Computed values

LDA gives a sheet of Pt2STe (R3m) (4 layers) a DOS within ~0.2 eV of E$_{F}$ of 0.521 states/eV per atom.
PBE gives a neutral gold vacancy (VAu) (8-fold site) in BiAu$_{2}$InSb$_{2}$ (R3m) (simulation box of 24 atoms) an average outward breathing displacement of the defect's nearest neighbours of -0.177 Å and a largest host-atom relaxation distance of 0.487 Å.
HSE06 gives CuAu-I GaAlAs$_{2}$ (remark: doubtful: it includes the strain energy of another functional's geometry) a ΔE$_{mix}$ vs. F$\bar{4}$3m GaAs and F$\bar{4}$3m AlAs of 2.659 meV/atom.
HSE06@PBE predicts that a (001)-oriented surface of KSbS$_{2}$ (C2/c) (8.9 Å thick film) has a calculated minimum direct band gap of 2.168 eV. Experimentally, bulk KSbS2 (C2/c) has a band gap of 1.67 eV (polycrystal, 300 K, database entry flagged as not calculated).